{"compound": "hexagonal NbHfN2", "space_group": "P-6m2, hexagonal", "method": "PET-OMAD-S (machine-learned potential)", "elastic constant C44 [GPa]": 126.6, "Poisson's ratio (Hill average)": 0.278, "longitudinal speed of sound in a polycrystal [km/s]": 6.268, "transverse speed of sound in a polycrystal [km/s]": 3.475, "elastic Debye temperature [K]": 520.1}
{"compound": "Heusler SnPd2Lu", "method": "GGA-PBEsol", "elastic constant C44 [GPa]": 48.68, "Poisson's ratio (Hill average)": 0.389, "longitudinal speed of sound in a polycrystal [km/s]": 3.892, "transverse speed of sound in a polycrystal [km/s]": 1.659, "elastic Debye temperature [K]": 212.4, "observed": "Debye temperature 246 K (cubic L21 Heusler, ceramic, calorimetric, relaxation calorimetry)"}
{"compound": "copper", "system": "external pressure of 4.5 GPa", "method": "GGA-PBEsol", "elastic constant C44 [GPa]": 101.8, "Poisson's ratio (Hill average)": 0.345, "longitudinal speed of sound in a polycrystal [km/s]": 5.352, "transverse speed of sound in a polycrystal [km/s]": 2.600, "elastic Debye temperature [K]": 390.3, "observed": "Cu (Fm-3m) at ambient pressure: C44 75.7 GPa (single crystal, 298 K), Poisson's ratio 0.343 (annealed), longitudinal speed of sound 4.76 km/s (polycrystal, 295 K), transverse speed of sound 2300 m/s (298 K), Debye temperature 343 K (compiled low-temperature limit)"}
{"compound": "tetragonal AlGa2P2Sb", "space_group": "I-4m2, tetragonal", "method": "PET-OMAD-S (machine-learned potential)", "elastic constant C44 [GPa]": 46.34, "Poisson's ratio (Hill average)": 0.276, "Vickers hardness (empirical estimate) [GPa]": 5.381, "longitudinal speed of sound in a polycrystal [km/s]": 5.201, "transverse speed of sound in a polycrystal [km/s]": 2.893, "elastic Debye temperature [K]": 338.5}